Calculated properties

Nb2W2CN2 (space group C2), C2 order
functional: r²SCAN
mean atomic volume: 11.6 Å3/atom

C10H4N2S2 (space group P-1), at 4 GPa
functional: PET-OMAD-S+D3(BJ) (machine-learned potential)
mean atomic volume: 9.8 Å3/atom
measured: C10H4N2S2 (P-1) at ambient pressure: volume = 12.78 Å³/atom (173 K, diffraction)